Calculated properties

* calcium pyrotantalate (Ca$_{2}$Ta$_{2}$O$_{7}$) [Fd$\bar{3}$m]: MS0 mean atomic volume 13.0 Å³/atom [observed: volume 12.67 Å³/atom (diffraction)]
* InGa3P2Sb2 [Pm]: HSEsol lowest ω$_{opt}$(Γ) (< 0 if imaginary) 21.67 cm^-1
* MgB$_{2}$GeO$_{6}$ [R$\bar{3}$]: r²SCAN mean atomic volume 8.7 Å³/atom
* AlInTeS$_{5}$ [P1]: GGA-PBEsol formation energy from the elements -0.45 eV/atom
* HfZrSe$_{2}$Te$_{2}$ [C2/m], (100) in-plane biaxial strain of -2.4%, no out-of-plane cell relaxation: r2SCAN+rVV10 density of states N(E) averaged over approximately E$_{F}$ ± 0.2 eV 0.141 states/eV per atom, ΔE vs. the undeformed cell 11.88 meV atom⁻¹, half-trace of the in-plane stress tensor (compression negative) -2.854 GPa
* Pb$_{2}$CdSnSe$_{4}$ (lead cadmium tin selenide) [R3m], +1.6% uniaxial deformation along [0001], cell otherwise fixed: HSE mean nearest-neighbour distance 2.945 angstrom, shortest center-to-vertex distance in the Sn coordination polyhedron 2.959 angstrom, longest Sn–X distance (X = first-shell neighbor) 3.086 angstrom
* Fe2PtPd [P4/mmm], +1.6% biaxial strain in the (001) plane: vdW-DF density of states N(E) averaged over approximately E$_{F}$ ± 0.2 eV 0.747 states/eV per atom, mean Fermi velocity ⟨v$_{F}$⟩ 3.977 10⁵ m/s, spin polarization near the Fermi level -61.71 %, largest local magnetic moment (spin contribution) 2.967 μB
* RbKPo [I$\bar{4}$m2]: HSE (remark: doubtful: it includes the strain energy of another functional's geometry) ΔH$_{mix}$ relative to K$_{2}$Po (Fm$\bar{3}$m) and Rb$_{2}$Po (Fm$\bar{3}$m) 5.921 meV atom⁻¹
* Ba4SiGeS4Se4 [Pm]: PET-OMat-S (machine-learned potential) mean atomic volume 30.2 Å³/atom
* AlSiO3 [P-31m]: GGA-PBEsol harmonic mean of the directional hole effective masses 0.814 mₑ, VRH shear modulus G 89.02 GPa, Young's modulus E in the Hill approximation 224.5 GPa, single-crystal elastic constant C11 358.0 GPa, single-crystal elastic constant C12 95.83 GPa, single-crystal elastic constant C13 73.43 GPa
* zinc hexafluorostannate (ZnSnF$_{6}$) [Fm$\bar{3}$m]: GGA-PBEsol ν (Hill average) 0.335, polycrystalline longitudinal elastic wave velocity v$_{l}$ 5.806 km s⁻¹, shear sound speed (polycrystalline) 2.890 km s⁻¹, elastic Debye temperature θ$_{D}$ 384.0 K
* Zr$_{3}$SSe$_{5}$ [P3m1]: r2SCAN+D3(BJ) (remark: without LO-TO splitting) top zone-centre optical mode 316 cm^-1